Simulation summary

compound; space group; theory; result; experiment
Sr2PdCu2; C2/c; r²SCAN; "colour CIELAB (L*) 74; colour CIELAB (a*) 3; colour CIELAB (b*) 3; colour CIELAB (C*) 4"; -
Hf2ON2; P1; r²SCAN; "gap slope with pressure -6.4 meV/GPa; calculated gap slope with log volume 1.43 eV; calculated least direct gap slope with log volume 0.99 eV; hydrostatic bulk modulus 225 GPa"; -
Ag3PtRh3O8; C2/m; r²SCAN; "bulk over shear modulus 4.40; longitudinal sound speed 4.79 km/s; transverse sound speed 2.00 km/s; mean sound speed 2.26 km/s; Debye temperature 282 K; minimum lattice thermal conductivity 0.86 W/(m K)"; -
MnCoSi2; P4/mmm; r²SCAN; "resistivity times mean free path along worst axis 23.7 ×10⁻¹⁶ Ω m²; spin polarisation of current 28 %"; -
Zr4Ti3; P63/m; r²SCAN; nearest neighbours (Zr–Ti) 2.95 Å; -
Mg4Rh3Ag; R-3m; r²SCAN; "reflectance (450 nm) 54 %; reflectance (550 nm) 59 %; reflectance (633 nm) 62 %; reflectance (650 nm) 63 %"; -
Na3VOS3; Pnma; r²SCAN; volume 21.0 Å³ per atom; volume = 21.05 Å³/atom (diffraction)
La2Sc3Pt4; P21/c; r²SCAN; "mean Bader basin volume (La) 21.8 Å³; mean Bader basin volume (Sc) 11.3 Å³; mean Bader basin volume (Pt) 30.1 Å³"; -
C7H12N2O3; P-1; r²SCAN+rVV10; "mean Bader basin volume (C) 8.6 Å³; mean Bader basin volume (H) 5.3 Å³; mean Bader basin volume (O) 16.8 Å³; mean Bader basin volume (N) 11.2 Å³"; -
K4AsBr; I41/amd; r²SCAN+rVV10; "field gradient Vzz (K) -2.93 ×10²¹ V/m²; field gradient's asymmetry (K) 0.39; quadrupole coupling size (K) 4.28 MHz; highest NQR line (K) 2.19 MHz; field gradient Vzz (As) -1.97 ×10²¹ V/m²; field gradient's asymmetry (As) 0.00"; -
Ag2Ga4Al3; P-1; r²SCAN; "absorption of a small sphere in water (400 to 700 nm) 5.7 μm²/μm³; absorption of a small sphere in water (700 to 1350 nm) 1.8 μm²/μm³"; -
Mg2Cu3; Cmce; r²SCAN; states at the Fermi level per eV per atom of its element (Cu 3d) 0.080; -
MgGa2O4; Cm; r²SCAN shifted to the HSE06 gap; "onset of direct absorption at 1 per μm 4.65 eV; calculated onset above band gap 0.19 eV; onset of direct absorption at 10 per μm 5.56 eV; direct absorption at 589 nm 0.00 per μm; efficiency of an ideal solar cell 0.5 μm thick by direct absorption 0.0 %"; -
LaPO4; I41/a; r²SCAN; "nearest neighbours (P–O) 1.54 Å; nearest neighbours (La–O) 2.53 Å"; -
Sc3NpS6; P21/m; r²SCAN shifted to the HSE06 gap; "refractive index at long wavelengths 2.90; electronic permittivity 8.40; refractive index at 589 nm 2.99; birefringence at long wavelengths 0.347; birefringence at 589 nm 0.315; onset of direct absorption at 1 per μm 1.04 eV"; -
AgBiCr2O8; I-4; GW (G0W0@r²SCAN); calculated band gap 2.48 eV; -